Task: estimate the r2SCAN+D4 result for 3R-moly disulfide.
Answer: bulk modulus K 55 GPa
When MoS2 (R3m) is measured, the bulk modulus is 49 GPa (3-layer polytype, powder, 300 K, synchrotron X-ray diffraction).

Task: estimate the DFT-r2SCAN result for AuSn8W7O32 in P1, #1.
Answer: bulk modulus K 68 GPa

Task: estimate the DFT-r2SCAN result for Sc2Pd3Ga in P-3m1.
Answer: bulk modulus K 132 GPa

Task: estimate the DFT-r2SCAN result for Ti3Mn in Immm, #71.
Answer: bulk modulus K 144 GPa

Q: What does DFT-r2SCAN give for CdHf6N4 in Cmcm?
A: The bulk modulus K is 203 GPa.

Task: estimate the DFT-r2SCAN result for CaGa2Se4 in Cccm.
Answer: bulk modulus K 37 GPa

Task: estimate the DFT-r2SCAN result for PtSnS in Pca2_1, #29.
Answer: bulk modulus K 126 GPa

Task: estimate the r2SCAN+rVV10 result for K2BaSnTe4 in I-42m, #121.
Answer: bulk modulus K 20 GPa

Q: What does DFT-r2SCAN give for orthorhombic lead pyroantimonate in Ima2, #46?
A: The bulk modulus K is 127 GPa.

Q: What does DFT-r2SCAN give for Tl3BSe3 in P21/m?
A: The bulk modulus K is 16 GPa.

Task: estimate the DFT-PBEsol result for SrRh3P2 in C2/m.
Answer: bulk modulus K 164 GPa

Task: estimate the DFT-r2SCAN result for NbZn5 in P4/mmm.
Answer: bulk modulus K 117 GPa

Task: estimate the DFT-r2SCAN result for Ta24W7Cu in Fm-3m.
Answer: bulk modulus K 221 GPa

Q: What does DFT-PBEsol give for Zr15GeO32 in P1, #1?
A: The bulk modulus K is 214 GPa.

Q: What does DFT-r2SCAN give for MnNi5P in P4/mmm?
A: The bulk modulus K is 193 GPa.

Task: estimate the r2SCAN+rVV10 result for BaInSb in Pnma, #62.
Answer: bulk modulus K 33 GPa

Q: What does DFT-r2SCAN give for InGa3N4 in Cm, #8?
A: The bulk modulus K is 177 GPa.

Task: estimate the DFT-r2SCAN result for HfZr3C4 in Pm-3m, #221.
Answer: bulk modulus K 234 GPa

Task: estimate the DFT-r2SCAN result for Ta3MoCo2 in Fmm2.
Answer: bulk modulus K 247 GPa

Q: What does DFT-r2SCAN give for melilite-type Ca2BeSi2O7?
A: The bulk modulus K is 118 GPa.

Task: estimate the DFT-r2SCAN result for Zr4Zn2S in C2/m, #12.
Answer: bulk modulus K 117 GPa

Task: estimate the r2SCAN+rVV10 result for Ruddlesden-Popper barium orthoplumbate in I4/mmm, #139.
Answer: bulk modulus K 102 GPa

Q: What does r2SCAN+rVV10 give for Ag8Cd3Sn4VSe12S4 in Cm, #8?
A: The bulk modulus K is 53 GPa.

Q: What does r2SCAN+rVV10 give for chalcopyrite zinc germanium diphosphide?
A: The bulk modulus K is 87 GPa.
As measured, it has a bulk modulus of 79 GPa (energy-dispersive x-ray diffraction in a diamond anvil cell).

Task: estimate the DFT-r2SCAN result for Zr4Ni3Ir in Pmm2, #25.
Answer: bulk modulus K 156 GPa

Task: estimate the DFT-r2SCAN result for CoGeTe in Pbca.
Answer: bulk modulus K 111 GPa

Task: estimate the r2SCAN+rVV10 result for ZnPdF6 in R-3, #148.
Answer: bulk modulus K 52 GPa

Task: estimate the DFT-r2SCAN result for Y3Pt7Si4 in C2/m, #12.
Answer: bulk modulus K 164 GPa

Q: What does DFT-r2SCAN give for Dy2Zr2N3 in C2/m, #12?
A: The bulk modulus K is 162 GPa.

Task: estimate the DFT-r2SCAN result for Zn2BeO3 in Cc, #9.
Answer: bulk modulus K 169 GPa

Q: What does DFT (LDA) give for HfPtSi in Pnma, #62?
A: The bulk modulus K is 219 GPa.

Task: estimate the r2SCAN+rVV10 result for Y3ScO6 in Ia-3, #206.
Answer: bulk modulus K 157 GPa